π-ErBO3: theory against experiment

### Volume
| source | value | notes |
|---|---|---|
| r2SCAN+rVV10 | 10.52 Å³/atom | calculated |
| r2SCANh | 10.52 Å³/atom | calculated |
| HSE06 hybrid DFT | 10.57 Å³/atom | calculated |
| r2SCAN meta-GGA | 10.58 Å³/atom | calculated |
| lab | 10.79 Å³/atom | 293 K, diffraction |